We ran r2SCAN meta-GGA on copper aluminum ditelluride (P-4m2) and found that its volume is 27.4 Å³/atom.

When Y7Cu16TcO32 (C2) is calculated with r²SCAN+U, the volume is 10.7 Å³/atom.

We ran r2SCAN meta-GGA on cubic Laves phase NdIr2 and found that its shear modulus is 81 GPa and its Young's modulus is 215 GPa.

We ran r2SCAN meta-GGA on HgCdSi2As4 (Pc) and found that its volume is 24.0 Å³/atom.

We ran r²SCAN+rVV10 on Li6MgTe4 (P42/nmc) and found that its density-of-states mass of the electrons is 0.72 mₑ, its density-of-states mass of the holes is 2.67 mₑ, its electrons' least distance to the next band, among the states near their edge is 0.00 eV, its electron mass in the lightest direction is 0.37 mₑ, its electron mass in the heaviest direction is 0.40 mₑ and its distance from the electrons' edge to the other spin's is 0.00 eV.

When a (100) slab of sulvanite-type copper vanadium telluride (against: TiO2) is calculated with r²SCAN+rVV10, the semilocal ionisation energy is 4.40 eV and the semilocal electron affinity is 3.67 eV.

When MgHg3S4 (P-43m) is calculated with r²SCAN+rVV10, the shear modulus is 14 GPa and the Young's modulus is 40 GPa.

When Na26ScNb7O32 (P1) is calculated with r2SCAN meta-GGA, the density is 3.72 g/cm³, the energy above competing phases is 45 meV/atom and the cohesive energy is 4.88 eV/atom.

We ran HSE06 with spin-orbit coupling where it matters, averaged at 300 K, over all directions on AgSi2H2Br (P21/m) and found that its mean hole mass in HSE06 is 1.34 mₑ.

When Ba12TiO8(O2)6 (P4/nmm) is calculated with r2SCAN meta-GGA, the density is 5.76 g/cm³, the energy above competing phases is 17 meV/atom and the cohesive energy is 5.09 eV/atom.

We ran r²SCAN+rVV10 on CsAgHfTe3 (P21/m) and found that its density is 6.59 g/cm³, its energy above competing phases is -5 meV/atom and its cohesive energy is 3.96 eV/atom.

When a (100) slab of Ba3Pb2O3 (Cmcm) is calculated with r2SCAN meta-GGA, the adsorption energy of whole H2 in r2SCAN is -0.09 eV.

When MnPd15S16 (C2/m) is calculated with HSE06 hybrid DFT, the calculated band gap is 0.00 eV.

We ran r2SCAN meta-GGA on BiIr2O6 (P-31m) and found that its bulk modulus is 146 GPa.

When lithium oxide (Fm-3m) is calculated with r²SCAN+rVV10, the formation energy is -2.01 eV/atom. Experiment gives it a formation enthalpy of -142.4 kcal/mol (fluorite type, 298 K).

We ran r2SCAN meta-GGA on Sc2Te3 (C2/m) and found that its volume is 30.3 Å³/atom. When Sc2Te3 (Fddd) is measured, the volume is 29.41 Å³/atom (298 K, diffraction).

When a (20-21) slab of D019 Zr3Al is calculated with r2SCAN meta-GGA, the work function is 3.85 eV.

We ran r2SCAN meta-GGA on Sc2Ta3Ge4 (Pnma) and found that its shear modulus is 93 GPa and its Young's modulus is 233 GPa.

We ran r2SCAN meta-GGA on Pt4CuAl (Cm) and found that its volume is 14.4 Å³/atom.

When LiPtRhO4 (Imma) is calculated with r2SCAN meta-GGA, the magnetic moment is 0.00 μB/atom.

When Rb3Rh2I9 (R3m) is calculated with vdW-DF-cx, the formation energy is -0.77 eV/atom.

When K4SnS4 (P-43n) is calculated with HSE06 hybrid DFT, the calculated least direct gap is 3.82 eV.

We ran r2SCAN meta-GGA on the (20-1) surface of CoGaAl2O6 (P2/c) (no spin) and found that its surface energy is 1.74 J/m2.

When Hf7ZrO16 (I-4m2) is calculated with r2SCAN meta-GGA, the formation energy is -3.75 eV/atom.